Calculated properties

Compound, Symmetry, System, Method, Remark, Highest optical phonon frequency at Γ [cm^-1], experimental value
Ba-Mg-Cu-Al compound BaMgCu2Al2, P-3m1, -, PET-MAD-S 1.6 (machine-learned potential), without LO-TO splitting, 312, -
ordered Cd0.6Zn0.4Te, R3m, +1.5% uniaxial deformation along [11-20], PET-OMat-S (machine-learned potential), without LO-TO splitting, 175, -
Co2GaGe (cobalt gallium germanide), Fm-3m, (001) in-plane biaxial strain of +1.5%, HSE06, without LO-TO splitting, 214, -
Bi2ZrO5 (bismuth zirconium oxide), Cmc21, in the Bi2TiO5 lattice, PET-OMat-S (machine-learned potential), without LO-TO splitting, 775, -
LaCuBN, P4/nmm, -, PBEsol, without LO-TO splitting, 1069, -
Rb2SeBr4I2, C2/m, -, r2SCAN, without LO-TO splitting, 206, -
cobalt monoboride, Pnma, (001) in-plane biaxial strain of -0.8%, PBEsol, without LO-TO splitting, 741, -
strontium carbonate, R3m, -, HSE12s, without LO-TO splitting, 1525, "SrCO3 (Pnma): highest zone-centre phonon = 1546 cm⁻¹ (298 K, Raman spectroscopy)"